Simulation summary

[LAK] Cr3Mo2WB6 (space group No. 5), lattice fixed to that of Ta3Mo2WB6: calculated band gap = 0.0 eV
[SevenNet-0 (machine-learned potential)] BaIn2 (space group No. 227): bulk modulus = 29 GPa
[LDA] Ag3PdNi (space group No. 10), external pressure of 4 GPa: calculated band gap = 0.0 eV
[GGA-PBEsol] Ti5AgAl4 (space group No. 123) (remark: doubtful: the average over energy may be far from the value at the Fermi level itself, and can even change the other way): density of states within about 0.2 eV of the Fermi level = 0.901 states/eV per atom
[PET-OMAD-S (machine-learned potential)] Al2B3N5 (space group No. 44) (remark: without LO-TO splitting): top optical phonon = 1037 cm⁻¹
[OFR2] CaPd2GeSi (space group No. 107) (remark: doubtful: it includes the strain energy of another functional's geometry): energy of formation = -0.7 eV per atom
[GGA-PBEsol] La2ZnIn3 (space group Cm) (remark: without LO-TO splitting): top optical phonon = 170 cm⁻¹
[HSE06] RbYSe2 (space group R3m) (remark: doubtful: it includes the strain energy of another functional's geometry): energy of formation = -2.0 eV per atom
[SCAN+rVV10] Zr2CN4 (space group No. 164): hole mass (harmonic mean over directions) = 3.921 m_e
[r2SCAN+D3(BJ)-ATM] SrHfO3 (space group No. 12): mean electronic relative permittivity = 3.650, long-wavelength refractive index (mean over directions) = 1.911
[r²SCAN] Nb5Mo3 (space group P4/mmm): resistivity from phonons at 300 K (in the basal plane) = 6.659 μΩ cm, resistivity from phonons at 300 K (along c) = 9.852 μΩ cm, electron-phonon coupling constant λ = 0.373, electrons' mean free path at 300 K = 10.06 nm
[PET-OMat-S+D3(BJ) (machine-learned potential)] 1T-HfS2 (remark: without LO-TO splitting): top optical phonon = 334 cm⁻¹ [expt.: highest zone-centre phonon 340.2 cm⁻¹ (1T, 300 K, Raman scattering)]
[r²SCAN] alpha-SrSiO3 (space group No. 15), (001) biaxial strain, ε = +1.2%: longest distance from Si to its first shell of neighbours = 1.676 Å, strain normal to the (001) plane = -0.983 %
[r2SCAN0] Cd2MgSeTe2 (space group No. 44): calculated smallest direct gap = 2.753 eV
[GGA-PBEsol] NaIn2Cl3 (space group No. 12): highest zone-centre vibration of the computed cell = 184.3 cm⁻¹
[HSE12s] Zr2AgZn (space group No. 123) (remark: without LO-TO splitting): top optical phonon = 182 cm⁻¹